Computed values

Within HSE06 hybrid DFT, Mo3Rh2Pt (P4/mmm) is found to have an average volume per atom of 14 Å³/atom.

15R-SiC (R3m) (+1.6% biaxial strain in the (11-20) plane) was studied in non-SCC DFTB (tight binding), where its average volume per atom equals 11 Å³/atom. In experiments on unstrained SiC (P3m1), the volume is 10.35 Å³/atom (diffraction).

Within r2SCAN meta-GGA, MgCd7SSe7 (P3m1) is found to have an average volume per atom of 28 Å³/atom.

BaAuSiGe2 (I4mm) was studied in HSE06 hybrid DFT, where its average volume per atom equals 22 Å³/atom.

Ti3V3MoW2Co3 (Imm2) was studied in SevenNet-0 (machine-learned potential), where its average volume per atom equals 14 Å³/atom.

NaBeP (P6_3/mmc) was studied in MACE-MPA-0 (machine-learned potential), where its average volume per atom equals 17 Å³/atom.

NbW2Mo9 (Immm) was studied in r2SCAN meta-GGA, where its average volume per atom equals 16 Å³/atom.

Within PET-MAD-S 1.6 (machine-learned potential), Ta2ZrC2Si (I4mm) is found to have an average volume per atom of 14 Å³/atom.